[LDA] C11H17NO3 (P1), -1.5% uniaxial strain along [001]: calculated VBM–CBM gap = 4.12 eV
[r2SCAN] AuBSe2 (I-42d): calculated VBM–CBM gap = 0.90 eV
[BEEF-vdW] FrKLiAuTe2 (P3m1): calculated VBM–CBM gap = 0.00 eV
[evGW0@r2SCAN] Pb3SnSeTe2S (Pmm2), +0.8% biaxial strain in the (001) plane (remark: doubtful: the k-points may have missed a band edge, or a crossing of bands): calculated VBM–CBM gap = 0.48 eV
[PBEsol] Fe2PtPd3Ir2 (Pmmm), on the lattice of Fe2PtPd3Ni2: calculated VBM–CBM gap = 0.00 eV
[rev-vdW-DF2] LiH3O2 (C2/m), +1.5% biaxial strain in the (001) plane: calculated VBM–CBM gap = 4.74 eV
[GLLB-SC] C6H4ClNO2 (P1), at 4 GPa: calculated VBM–CBM gap = 4.11 eV
[r2SCAN] FeCu2 (P2_1/m), +4.5% shear strain between [100] and [010] (remark: not the ground state): calculated VBM–CBM gap = 0.00 eV
[HSE06] Ta3W3Cr2 (Immm), on the lattice of Ta3W3Mo2: calculated VBM–CBM gap = 0.00 eV
[LDA (VWN)] A15 niobium-tin: calculated VBM–CBM gap = 0.00 eV; vs lab value: band gap 0 eV (A15, a metal, no gap)
[TASK] BaPb3O4 (P-62c): calculated VBM–CBM gap = 3.40 eV
[HSE06] digallium pentatelluride (Cmc2_1): calculated VBM–CBM gap = 1.25 eV; vs lab value: Ga2Te5 (I4/m): smallest direct gap 1.36 eV (film, optical absorption corrected for scattering)